M'-ErTaO4: theory against experiment

### Volume
| source | value | notes |
|---|---|---|
| DFT (r2SCAN) | 11.97 Å³/atom | calculated |
| DFT (PBEsol) | 12.03 Å³/atom | calculated |
| PET-OMat-S (machine-learned potential) | 12.37 Å³/atom | calculated |
| measured | 12.17 Å³/atom | diffraction |